According to PBE, Sr2PbTiO6 (strontium lead titanium oxide) [P4mm] has a computed largest energy gap near the Fermi level of 0.547 eV and a computed HOMO-LUMO gap of 0.547 eV.

At the r2SCAN0 level, In at the Al position in alpha-calcium pentafluoroaluminate (1 of 4 replaced) shows a computed largest energy gap near the Fermi level of 9.469 eV and a computed HOMO-LUMO gap of 9.469 eV.

At the HSE06@PBE level, ZnCdIn4O8 (zinc cadmium indium oxide) [I-4m2] shows a computed largest energy gap near the Fermi level of 2.596 eV and a computed HOMO-LUMO gap of 2.596 eV.

According to PBE, MoWO6 [P4mm] has a computed largest energy gap near the Fermi level of 0.200 eV and a computed HOMO-LUMO gap of 0.200 eV.

According to r2SCAN, Ba at the K position (10-fold site) in K4HgP2 (potassium mercury phosphide) [R-3m] (1 of 16 replaced) has a computed largest energy gap near the Fermi level of 1.274 eV and a computed HOMO-LUMO gap of 0.000 eV.

According to PBE, a neutral N vacancy (site 1 of 3) in Sc6In2GaN9 (scandium indium gallium nitride) [P-31m] (calculated in a cell of 36 atoms) has a computed largest energy gap near the Fermi level of 0.653 eV and a computed HOMO-LUMO gap of 0.000 eV.

At the HSE06@PBE level, B1 Cs1 O8 P2 Zn1 [P-1] shows a computed largest energy gap near the Fermi level of 7.306 eV and a computed HOMO-LUMO gap of 7.306 eV.

At the HSE06 level, Cu at the Cd position (site 2 of 2) in Cd2MgZnTe4 (cadmium magnesium zinc telluride) [I-4] (1 of 8 replaced) shows a computed largest energy gap near the Fermi level of 1.492 eV, a computed HOMO-LUMO gap of 0.240 eV and a highest spin moment of any atom of 0.160 μB.

At the PBEsol level, a neutral N vacancy (next to 2 Ge and 1 Si) in Ge5 N8 Si1 [I-4] (calculated in a cell of 28 atoms) (remark: doubtful: the moment doesn't fit the electron count, so bands are partly filled on this k-mesh) shows a computed largest energy gap near the Fermi level of 0.913 eV and a computed HOMO-LUMO gap of 0.000 eV.

According to LDA, Al at the Zn position (site 3 of 3) in Ge1 N8 Si3 Zn4 [P-4] (1 of 8 replaced) has a computed largest energy gap near the Fermi level of 3.085 eV and a computed HOMO-LUMO gap of 0.000 eV.

At the PBE0 level, neutral interstitial Sn in α-PbO2-type stannic oxide (calculated in a cell of 48 atoms) shows a computed largest energy gap near the Fermi level of 1.927 eV and a computed HOMO-LUMO gap of 0.000 eV. In the lab, SnO2 (Pbcn) shows a band gap of 3.74 eV (film, optical transmission).

At the PBEsol level, Nb at the W position in tungstic oxide [Cmcm] (doped with 25% niobium) shows a computed largest energy gap near the Fermi level of 1.408 eV and a computed HOMO-LUMO gap of 0.000 eV. In experiments on undoped WO3 (P21/c), the band gap is 2.6 eV.